Crystal, Space group, Case, Functional, Calculated band gap [eV], experiment
ordered MoSe1.5Te0.5, "P3m1, #156", -3% biaxial strain in the (0001) plane, DFT-LDA, 0.57, "MoSe1.5Te0.5 (alloy, P63/mmc): optical gap 1.42 eV (1 layer, photoluminescence peak)"